DFT results

formula; space group; system; method; remark; ionization potential (IP) [eV]; experiment
ZrSe3 (zirconium triselenide); P21/m; free-standing 2D crystal, 2-layer; r2SCAN+rVV10; -; 5.62; -
SnSi3H; -; sheet, with Cl for the outermost H; LDA; -; 5.98; -
karrooite (MgTi2O5); Cmcm; (001) surface, 10.1 Å film; WC; -; 6.18; -
MgTe; P63mc; (10-10) surface, 12.0 Å film; PBE0@PBE; -; 6.50; -
(11-20)-oriented Hg2SeTe surface; P3m1; 4.4 Å thick film; r²SCAN; -; 5.37; -
(11-20)-oriented In2GaAsSb2 surface; P3m1; 9.0 Å thick film; GGA-PBE; -; 4.70; -
(100)-oriented Na2HgO2 surface; I4/mmm; 3.5 Å thick film; HSE06@PBE; -; 4.48; -
Mo2S3Se; Cm; free-standing 2D crystal, 4-layer; HSE06@PBE; doubtful; 5.86; -
(010)-oriented NbVO5 surface; Cm; 5.5 Å thick film; PBE0+D3(BJ)-ATM; -; 8.04; -
Y2GeI2; R-3m; sheet, 1 layer; LDA; -; 4.74; -
beta-gallium selenide; -; free-standing 2D crystal, 2-layer; MS2; -; 5.70; GaSe (P-6m2): ionisation energy 5.4 eV (ultraviolet photoemission in ultrahigh vacuum)
(11-20)-oriented GaAl3N4 surface; P3m1; 6.3 Å thick film; PBE+D4; -; 5.88; -
HfO2; Pca21; (100) surface, 10.4 Å film; optB86b-vdW; -; 7.33; -
(11-20)-oriented SnSiGe2 surface; R3m; H-terminated 4.1 Å slab; GGA-PBEsol; -; 4.95; -
Sn2Ge2Te3Se; -; free-standing 2D crystal; r²SCAN; doubtful; 4.00; -
Y2Si2O7 (yttrium disilicate); -; (110) slab, ~11 Å thick; LAK; -; 6.67; -
(11-20)-oriented alpha-lithium gallate surface; R-3m; 7.3 Å thick film; GGA-PBE; -; 5.79; -
InGaSeTe; -; free-standing 2D crystal; GGA-PBEsol; doubtful; 4.90; -
(110)-oriented pyrite-type zinc diselenide surface; Pa-3; 9.0 Å thick film; HSE; -; 5.81; -
ZnSO4 (zinc sulfate); I-4; (100)-oriented surface, 10.0 Å thick film; GGA-PBE; -; 8.29; -
stishovite (SiO2); P42/mnm; (001) surface, 6.7 Å film; GGA-PBE; -; 6.78; SiO2 (amorphous): ionisation energy 9.4 eV
HgS (mercury sulfide); P63mc; (10-10)-oriented surface, 11.0 Å thick film; LDA; -; 5.73; HgS (phase not stated): ionisation energy 5.9 eV (photoelectric threshold)
(110)-oriented zinc-blende gallium nitride surface; -; 11.3 Å thick film; HSE06@PBE; -; 6.61; "GaN (P63mc): ionisation energy 7.5 eV (p-type; sum of electron affinity and band gap)"
(110)-oriented rutile titanium dioxide surface; -; 13.0 Å thick film; PW91; -; 7.40; ionisation energy 7.67 eV (single crystal, (110) face, UPS work function plus XPS valence-band edge)